Zn2NCl (space group Pna2_1), (010) slab, film 10.9 angstroms in thickness by PBEsol => ionization energy 6.30 eV
Si2GeSn (space group P3m1), (11-20) surface, 8.1 Å film, hydrogen-capped by PBEsol => surface formation energy with respect to the bulk and H2 molecules 0.205 J/m2
MoW2S3Se3 (space group Cm) by r²SCAN+D3(BJ) => orientationally averaged effective hole mass (harmonic average) 0.767 m₀
Li3PO4 (lithium phosphate) (space group P-43n), Hg_Li, 1-in-12 replacement by PBEsol => mean dopant-site bond length (CN = 4) 2.507 Å, relative change in volume per atom 6.814 %
CdO (cadmium oxide), (110)-cut slab, around 14 angstroms thick, outermost cadmium swapped out for copper by LDA => nearest-neighbor distance averaged over all atoms 2.051 Å, separation of the outermost nuclei along the surface normal 11.65 Å, substituent–host NN distance in the slab 1.848 Å
Al6Cu2NiCo (space group P3m1) by PBEsol => density of states N(E) averaged over approximately EF ± 0.4 eV 0.238 states/eV per atom
TiAl (titanium aluminide), (110)-cut slab, around 8 Å thick, {100} surface in the parent cubic setting, substitutional Pt on the outermost Al sites by PBE => density of states N(E) averaged over approximately EF ± 0.2 eV 1.127 states/eV per atom, spin polarization around the Fermi energy -3.16 %, max. atomic spin moment ms 0.696 μ_B
Na2CrO4 (sodium chromate) (space group Cmcm), V_Na⁰ (4-fold site), 28-atom host supercell by PBE => cell spin magnetic moment 1 μ_B, max. atomic spin moment ms 0.074 μ_B
SnNi3 (space group Pmmn) by r²SCAN => computed E_gap 0.00 eV; vs experiment: SnNi3 (P63/mmc): band gap 0 eV (metallic, no gap)
LiNaH4N2 (space group Fdd2) by PBEsol+D3 => mean atomic volume 8.4 Å^3/atom
NbTa3Si4C8 (space group P3m1), Sb_Si (site 4 of 4), 8.33% Sb substitution by PBE => density of states N(E) averaged over approximately EF ± 0.4 eV 0.229 states/eV per atom
CdI2-type magnesium chloride, atomically thin sheet, 4L by PBE+D3(BJ) => computed lowest direct bandgap 5.727 eV; vs experiment: bulk MgCl2 (R-3m): band gap 9.2 eV
IrNbSi (space group Pnma), (001) slab, film 10.9 angstroms in thickness by PBEsol => nearest-neighbor distance averaged over all atoms 2.468 Å, film thickness (nucleus to nucleus) 9.357 Å, minimum atomic pair distance r_min 2.354 Å
Mg3P2 (magnesium phosphide) (space group P-3m1), (11-20) slab, film 10.3 angstroms in thickness by PBE => computed E_gap 0.87 eV; vs experiment: bulk Mg3P2 (Ia-3): band gap 1.6 eV (approximate value)
PtNi (space group P-6m2) by PBEsol (remark: doubtful) => Fermi velocity averaged over the Fermi surface 2.447 10⁵ m/s
rocksalt tin antimonide (space group Fm-3m), (110) slab, film 8.6 angstroms in thickness by MACE-MPA-0 (machine-learned potential) => surface energy per unit area 0.25 J/m2
FeSe (iron selenide) (space group P4/nmm), atomically thin sheet, 2L by LDA (remark: doubtful) => E_vac − EF 4.60 eV; vs experiment: FeSe (P4/nmm): work function 5.05 eV (on the (001) face, by laser photoemission, on a cleaved crystal)
Ni3Co5Nb3 (space group Cm) by PBEsol (remark: doubtful: it includes the strain energy of another functional's geometry) => E_form -0.15 eV per atom
LaRhSn (space group P-62m) by PBE => E_form -0.85 eV per atom
AlGa3In2As6 (space group Pm), Ge_Ga (site 1 of 3), 1-in-6 replacement by PBEsol => substitutional energy 1.07 eV
AlCuTa (space group Amm2), Cu_Al⁰ (next to 4 Al, 2 Cu and 6 Ta), vs. pure elements, 36 atoms/cell by r²SCAN => formation enthalpy 0.72 eV
VHfO4 (space group P-42_1m), (100) slab, film 9.3 angstroms in thickness by WC (remark: doubtful: differences from other cells or methods may come from unequal k-meshes, smearings or other settings) => spin polarization around the Fermi energy 99.99 %
K2Ag2SiGeO6 (space group C2) by SevenNet-l3i5 (machine-learned potential) (remark: doubtful: the cell and its end members may not have kept one structure) => E_mix (ref. KAgSiO3 and KAgGeO3, both C2/c) 1.448 meV/atom
TaScN2 (space group P6_3/mmc), V_Sc⁰, 32-atom host supercell by PBE => average outward breathing displacement of the defect's nearest neighbours 0.080 Å, largest displacement of a host atom 0.084 Å